DFT results

At the PET-MAD-S 1.6 (machine-learned potential) level, ScHf2N in P63/mmc, hexagonal (biaxially strained by -1.5% in the (10-10) plane) shows a volume of 17.3 Å³/atom.

According to PBEsol, Pt2FeCr in Pmma, orthorhombic (remark: doubtful) has a volume of 13.1 Å³/atom.

According to PET-OMAD-S (machine-learned potential), MgCdSe2 in I-42d has a volume of 27.1 Å³/atom.

According to MACE-MPA-0+D3(BJ) (machine-learned potential), carbon dioxide phase III has a volume of 16.8 Å³/atom. In the lab, CO2 (Pa-3) shows a volume of 14.82 Å³/atom (150 K, diffraction).

At the rVV10 level, Hf2VSeS5 in Cm, monoclinic (at a pressure of 3 GPa) shows a volume of 20.3 Å³/atom.

At the PBEsol level, Co4Fe3Si in Cmmm, orthorhombic shows a volume of 10.8 Å³/atom.

At the HSE06 level, In3Ru in P42/mnm, tetragonal (biaxially strained by +2% in the (110) plane) shows a volume of 22.9 Å³/atom.

According to AM05, In2B2As3Sb in Fmm2 has a volume of 21.8 Å³/atom.